Simulation summary

Crystal & Symmetry & System & experiment & Theory & Remark & Result \\
\hline
PrFe4P12 & Im-3 & - & - & vdW-DF2 & - & formation energy -0.38 eV/atom \\
ulexite (NaCaB$_5$O$_6$(OH)$_6$·5H$_2$O) & - & - & - & PBE+D3 & - & calculated band gap 5.27 eV \\
NaAsSe$_2$ & Pbca, No. 61 & - & a = 5.83, b = 24.27, c = 11.82 Å (diffraction, on the paper's own axes) & MS2 & - & lattice constant a 5.813 Å; lattice constant b 24.371 Å; lattice constant c 11.954 Å \\
hcp Dy & P63/mmc & - & C33 78.6 GPa (single crystal), C44 24.27 GPa (α, hcp, single crystal, 298 K, adiabatic), C66 26.4 GPa (hexagonal, single crystal, 4.2 K) & DFT (PBE) & - & elastic constant C33 83.1 GPa; elastic constant C44 25.3 GPa; elastic constant C66 25.3 GPa \\
YbAgGe & P-62m & - & C11 61.8 GPa (hexagonal, single crystal, 4.2 K, zero field, ultrasonic phase comparison) & optB86b-vdW & - & isotropic shear modulus 34.6 GPa; isotropic Young's modulus 89.9 GPa; isotropic Poisson's ratio 0.301; elastic constant C11 112 GPa; elastic constant C12 49.1 GPa; elastic constant C13 63.2 GPa \\
KH$_3$Se$_2$O$_6$ & Pbcn, No. 60 & at the r2SCAN+rVV10 geometry & optical gap 4.9 eV (single crystal, 298 K, approximate value, optical absorption edge) & G₀W₀@r²SCAN & - & calculated band gap 7.63 eV \\
rock-salt LaS & - & - & cohesive energy 281 kcal/mol (298 K) & r2SCAN meta-GGA & - & cohesive energy 5.88 eV per atom \\
PdSe & P4$_2$/mbc, No. 135 & geometry: r2SCAN & - & PBE0 & - & calculated least direct gap 1.54 eV \\
bytízite (Cu$_3$SbSe$_3$) & - & - & a = 7.981, b = 10.604, c = 6.834 Å (powder, X-ray diffraction, on the paper's own axes) & AM05 & - & lattice constant a 7.958 Å; lattice constant b 10.518 Å; lattice constant c 6.733 Å \\
YIG (Y$_3$Fe$_5$O$_{12}$) & - & r2SCAN+U relaxed structure & band gap 2.8 eV & PBEsol+DMFT at 600 K, paramagnetic & - & calculated band gap 3.40 eV \\
defect chalcopyrite HgIn$_2$Te$_4$ & I-4, No. 82 & - & - & DFT-LDA & - & formation energy -0.25 eV/atom \\
chalcopyrite ZnSiP$_2$ & I-42d, No. 122 & - & a = 5.407, c = 10.451 Å (tetragonal) & RPBE & - & lattice constant a 5.468 Å; lattice constant c 10.611 Å \\
RbInS2 & C2/c & - & a = 11.065, b = 11.064, c = 15.58 Å (single crystal, 153 K, single-crystal X-ray diffraction, on the paper's own axes) & PBE+D3 & - & lattice constant a 11.100 Å; lattice constant b 11.100 Å; lattice constant c 15.651 Å; cell angle β 100.22 degrees \\
Cd12Ge17B8O58 & P-4 & - & - & vdW-DF-cx & - & formation energy -1.79 eV/atom \\
TlTaS$_3$ & Pnma, No. 62 & - & - & B3LYP & - & formation energy -0.98 eV/atom \\
CaSnO3 & Pnma & - & - & SCAN & - & formation energy -2.48 eV/atom \\
honeycomb Li$_2$IrO$_3$ & - & - & - & r²SCAN0 & - & formation energy -1.56 eV/atom \\
CsErZnTe$_3$ & Cmcm, No. 63 & - & - & revPBE+D3 & - & formation energy -1.03 eV/atom \\
alpha-InCl & P2$_1$3, No. 198 & - & formation enthalpy -44.5 kcal/mol (298 K) & PET-OMat (a learned potential that was trained on PBE), at its own relaxed structure and not DFT's & - & formation energy -0.84 eV/atom \\
columbite-type NiNb$_2$O$_6$ & - & - & volume 11.16 Å³/atom (diffraction) & PBE+U & - & volume 11.6 Å³/atom \\
Pb$_4$V$_2$O$_4$(Se$_2$O$_5$)(SeO$_3$)$_4$ & Fdd2, No. 43 & - & - & rVV10 & - & formation energy -1.38 eV/atom \\
Cs$_2$In$_2$(Te$_4$O$_{10}$)(TeO$_3$)$_2$ & P-1, No. 2 & geometry: r2SCAN & - & an optimally tuned hybrid with spin-orbit coupling & - & calculated band gap 5.22 eV \\
ErPO4 & I41/amd & - & - & AM05 & 4f levels left out & calculated least direct gap 6.17 eV \\
perovskite KNiF3 & Pm-3m & - & shear modulus 45.6 GPa (perovskite, 298 K, Hill average of measured single-crystal constants, ultrasonic pulse), Poisson's ratio 0.273 (perovskite, 298 K, Hill average of measured single-crystal constants, ultrasonic pulse) & DFT-LDA & - & isotropic shear modulus 47.5 GPa; isotropic Young's modulus 123 GPa; isotropic Poisson's ratio 0.299; elastic constant C11 195 GPa; elastic constant C12 55.8 GPa; elastic constant C13 55.8 GPa \\
Cr$_2$(SO$_4$)$_3$ & R-3, No. 148 & - & formation enthalpy -695.7 kcal/mol (298 K) & PBE0 & - & formation energy -1.69 eV/atom \\
alpha-Na$_2$B$_4$O$_7$ & - & - & volume 11.34 Å³/atom (298 K, diffraction) & PET-MAD (a learned potential that was trained on r²SCAN), at its own relaxed structure and not DFT's & - & volume 11.2 Å³/atom \\
Mg$_2$Pb & Fm-3m, No. 225 & - & volume 26.62 Å³/atom (diffraction) & PET-MAD (a learned potential that was trained on r²SCAN), at its own relaxed structure and not DFT's & - & volume 26.7 Å³/atom \\
W$_{18}$O$_{49}$ & P2/m, No. 10 & - & - & rVV10 & - & spin moment of W 0.00 μB \\
tetragonal Na$_3$PS$_4$ & - & - & highest zone-centre phonon 570 cm⁻¹ (powder, 100 K, Raman) & PBE0 & without LO-TO splitting & highest zone-center phonon frequency 578 cm-1 \\
gamma-CsPbI$_3$ & Pnma, No. 62 & - & - & PBE0 & - & calculated least direct gap 2.96 eV \\
WAl$_4$ & Cm, No. 8 & - & - & BLYP & - & lattice constant a 5.341 Å; lattice constant b 18.108 Å; lattice constant c 5.318 Å; cell angle β 100.34 degrees \\
KCN & Pmmn & - & - & DFT (PBE) & - & calculated band gap 5.25 eV \\